Computed values

Formula	Symmetry	Case	Method	Remark	Result	experimental value
MnNiAl	P63/mmc	-	revPBE	-	density of states within about 0.2 eV of the Fermi level 0.646 states/eV per atom; spin polarisation near the Fermi level -43.42 %; largest spin moment on one atom 3.003 μB	-
MoSnSe4	-	ultrathin sheet	GGA-PBE	-	work function 5.26 eV	-
MgCo6Si6	P6/mmm	-	SevenNet-l3i5 (machine-learned potential)	-	formation energy -0.48 eV per atom	-
tetragonal TlCdVF6	P4_2nm	-	PBE+U	-	formation energy -2.69 eV per atom	-
Mg2STe	P4/mmm	at 4 GPa	GLLB-SC	-	theoretical smallest direct gap 3.008 eV	-
CsCl-type RuSi	Pm-3m	-3% uniaxial strain along [110], other dimensions held	GGA-PBE	-	theoretical band gap 0.00 eV	unstrained RuSi (P213): band gap = 0.31 eV (activated resistivity)
zinc-blende aluminium antimonide	-	uniaxial strain ∥ [001]: +3%	GGA-PBEsol	doubtful	mean electronic relative permittivity 12.18	unstrained AlSb (cubic, F-43m): electronic permittivity = 9.88
monoclinic IrPt2NiSi4	Pm	-3% isotropic strain within the (001) plane	PET-OMat-S (machine-learned potential)	-	volume 13.9 Å³ per atom	-
orthorhombic Zr3SiO8	Immm	-	r²SCAN	-	mean electron effective mass 1.32 electron masses	-
hexagonal boron nitride	P-6m2	-	LDA	-	elastic constant C33 31.64 GPa; elastic constant C44 6.44 GPa	-
monoclinic Ga3B3N5As	Cm	-	MACE-MPA-0 (machine-learned potential)	-	shear modulus (Hill average) 45.10 GPa; Young's modulus (Hill average) 115.9 GPa	-
orthorhombic Fe2PtNi	Pmmm	-	SevenNet-0 (machine-learned potential)	-	shear modulus (Hill average) 61.36 GPa; Young's modulus (Hill average) 159.2 GPa; Poisson's ratio (Hill average) 0.297; longitudinal speed of sound in a polycrystal 4.149 km/s; transverse speed of sound in a polycrystal 2.228 km/s; elastic Debye temperature 321.1 K	-
rhombohedral Pb2Si3C3Sn2	R3m	-	rev-vdW-DF2	-	density 7.021 g/cm³; mean distance to the nearest neighbour 2.273 Å; lattice constant a 3.247 Å; lattice constant c 60.02 Å; mean distance from the Pb site to its first shell of neighbours 3.125 Å	-
orthorhombic CaCdAsI	Pmm2	[001] axis strained by +3%, remaining dimensions unchanged	PBE+D4	-	theoretical smallest direct gap 1.374 eV	-
21R-carborundum	R3m	-	GGA-PBEsol	-	hole mass (harmonic mean over directions) 0.621 m_e	SiC (phase not stated): hole mass = 1 m_e
tetragonal GST-124	I-4m2	-	r2SCAN+rVV10	-	lattice constant a 6.046 Å; lattice constant c 11.96 Å; density 6.281 g/cm³; mean distance to the nearest neighbour 2.988 Å; shortest distance from Ge to another atom 2.940 Å	GeSb2Te4 (stable, layered, R-3m): density = 6.467 g/cm³ (calculated from lattice parameters)
tetragonal Nd2Fe4Cu2P5	I4/mmm	-	GGA-PBE	-	formation energy -0.72 eV per atom	-
trigonal Mg3SSeTe	P3m1	uniaxial strain ∥ [11-20]: +1%	GGA-PBE	-	mean electron effective mass 0.21 electron masses	-
1T'-molybdenum(IV) telluride	-	+3% isotropic strain within the (001) plane	PBE+D3(BJ)	-	longest distance from Mo to its first shell of neighbours 2.983 Å; strain normal to the (001) plane -2.591 %	-
zinc-blende AlP	F-43m	+0.8% biaxial strain in the (110) plane	GGA-PBE	-	static dielectric constant 10.5	unstrained AlP (F-43m): static permittivity = 9.8 (300 K)
ScGaAl2O6	R3	R3 order with 100% unlike pairs	GGA-PBEsol	-	lattice constant a 4.979 Å; lattice constant c 13.24 Å; density 4.637 g/cm³; mean distance to the nearest neighbour 1.899 Å	-
hexagonal silicon(IV) oxide	P6_222	uniaxial strain ∥ [0001]: -0.5%	PBE+D3	-	energy relative to the unstrained cell 0.106 meV/atom; uniaxial stress, positive in tension -0.486 GPa	-
Ag4BaN2	I41/amd	-	PET-MAD-S 1.6 (machine-learned potential)	-	formation energy 0.27 eV per atom	-
fluorite-type nickel disilicide	-	+0.75% isotropic strain within the (001) plane	GFN1-xTB (tight binding)	without LO-TO splitting	highest zone-center phonon frequency 208 cm⁻¹	-